Calculated properties

PBEsol run on Zr-Au-Ag compound Zr6AuAg (I4/mmm) finished: elastic modulus C33 = 145.5 GPa, elastic modulus C44 = 71.46 GPa, Poisson's ratio (Voigt–Reuss–Hill average) = 0.328, vL (polycrystal) = 4.541 km s⁻¹, transverse sound velocity vt of the polycrystalline aggregate = 2.300 km s⁻¹, ΘD (elastic) = 279.1 K
PBEsol run on V5WRu4 (P4/mmm), (101) surface, 11.7 Å film finished: E_surf = 3.21 J/m²
HSE06 run on Nb-Zn-Ga compound NbZnGa (P4/nmm), (100) surface plane, film 3.7 angstroms in thickness (remark: doubtful) finished: density of states within about 0.2 eV of the Fermi energy = 0.519 states/eV per atom
HSE06 run on Nb3GaN (niobium gallium nitride) (Cmcm) finished: theoretical bandgap energy = 0.00 eV
LDA run on Y-Pd-Cu compound Y6PdCu5 (Cmmm) finished: density of states within about 0.4 eV of the Fermi energy = 0.705 states/eV per atom
PBEsol run on La-Ag-Zn compound LaAgZn2 (Fm-3m), (110) surface plane, film 7.2 angstroms in thickness finished: density of states within about 0.2 eV of the Fermi energy = 0.821 states/eV per atom
BEEF-vdW run on B20 PtAl (P213), Mn substituting for Pt, 1 in 16 (remark: doubtful: it includes the strain energy of another functional's geometry) finished: substitution energy E_sub = 1.78 eV
HSE06 run on ScVO3 (Pnma), (001) surface, 5.0 Å film finished: ionization potential = 5.29 eV
PBEsol run on KBH4 (P42/nmc), (100) surface, 4.6 Å film finished: ionization potential = 6.61 eV
r2SCAN run on Pd-Ni compound Pd5Ni (C2/m) finished: a = 4.744 Å, lattice parameter b = 8.216 Å, lattice parameter c = 4.710 Å, ρ_calc = 11.33 g/cm3, ⟨dNN⟩ = 2.707 Å, mean bond length at the Ni site for 12-fold coordination = 2.728 Å
HSE06 run on HfPd2Si2 (hafnium palladium silicide) (I4/mmm) (remark: doubtful: it includes the strain energy of another functional's geometry) finished: ΔEf = -0.82 eV atom⁻¹
HSE06+D3(BJ) run on beta-GaSe (P6_3/mmc), Ta_Se center, 1 out of 16 finished: theoretical E_gap (HOMO-LUMO) = 0.155 eV, M_tot per cell = 1 μ_B, max. atomic spin moment ms = 0.593 μ_B
HSE06 run on Ag-Au-In compound AgAuIn4 (I422) (remark: doubtful) finished: density of states within about 0.4 eV of the Fermi energy = 0.300 states/eV per atom
HSE06 run on InN (indium nitride) finished: theoretical largest eigenvalue gap in the neighborhood of the Fermi level = 0.701 eV, theoretical E_gap (HOMO-LUMO) = 0.701 eV; vs experiment: band gap 0.7 eV (photoluminescence)
rev-vdW-DF2 run on In3GaTeSe3 (Pm), nanosheet, 1 layer thick finished: ΔEf = -0.38 eV atom⁻¹
r²SCAN+rVV10 run on LaCu2BiO2Se2 (P4mm), As_Se center (site 2 of 2), 1 out of 8 (remark: doubtful) finished: M_tot per cell = 0.333 μ_B, max. atomic spin moment ms = 0.040 μ_B